Task: estimate the rSCAN result for rhombohedral potassium iodate (R3m) (input structure: R3, No. 146) (remark: doubtful: it includes the strain energy of another functional's geometry).
Answer: E − E(P1) 7.26 meV per atom

Q: What does PBE give for trigonal In9MgLa2 (P-3m1)?
A: The density of states within about 0.4 eV of the Fermi energy is 0.510 states/eV per atom.

Q: What does PBE give for tetragonal NiPt2Fe (P4/mmm) (+3% (110) biaxial strain, out-of-plane dimension fixed) (remark: doubtful)?
A: The mean magnitude of the group velocity on the Fermi surface is 3.144 10⁵ m/s.

Q: What does PBE give for MgNi4PbSi2 (P-6m2) (remark: doubtful: it includes the strain energy of another functional's geometry)?
A: The enthalpy of formation is -0.27 eV atom⁻¹.

Q: What does RPBE give for trigonal Nb3CP2 (P-3m1)?
A: The calculated band-gap energy is 0.00 eV.

In experiments on Co (Fm-3m), the volume is 11.17 Å³/atom (diffraction).
Q: What does MACE-MPA-0 (machine-learned potential) give for dhcp cobalt metal?
A: The cell volume per atom is 10.9 Å³/atom.

Q: What does vdW-DF-C09 give for ZrSnSe4 (P-3m1)?
A: The elastic stiffness coefficient c44 is 13.87 GPa.

Q: What does PBE give for hexagonal Cu10ScSr (P6/mmm)?
A: The enthalpy of formation is -0.08 eV atom⁻¹.

Task: estimate the LDA result for LiPdSn2 (Fm-3m) (on the lattice of LiPdGa2).
Answer: density of states within about 0.2 eV of the Fermi energy 0.351 states/eV per atom and mean magnitude of the group velocity on the Fermi surface 7.589 10⁵ m/s

Task: estimate the PBE result for a 2D sheet of PtSnSe4.
Answer: electron affinity χ 4.73 eV

Task: estimate the r2SCAN result for Cs2AuSbCl6 (P4/mmm) (remark: doubtful).
Answer: total density of states (TDOS) at EF 0.179 states/eV per atom

Task: estimate the LDA result for TiNb2TaC4 (P2/m) (+2.4% biaxial strain in the (100) plane).
Answer: density of states within about 0.2 eV of the Fermi energy 0.357 states/eV per atom

Task: estimate the PBEsol result for monoclinic Ga3LuO6 (Cm) (remark: doubtful: it relaxed to a cell whose proportions differ from the given one's by over 8%).
Answer: conduction-band effective mass 0.28 m_e

Task: estimate the PBEsol result for tetragonal CsAuCl3 perovskite (I4/mmm) (+1.6% uniaxial strain along [001]) (remark: doubtful).
Answer: static dielectric constant κ 18.1

Q: What does LDA give for trigonal Ge2SbScTe5 (P3m1) ((0001) plane strained biaxially by +2.4%)?
A: The calculated band-gap energy is 0.31 eV.

Q: What does PBE give for trigonal LuYO3 (P3m1) (+3.6% (0001) biaxial strain, out-of-plane dimension fixed)?
A: The average nearest-neighbor distance is 2.297 angstrom, the min. O–1NN distance is 2.209 angstrom and the longest O–neighbour distance in the first coordination sphere is 2.656 angstrom.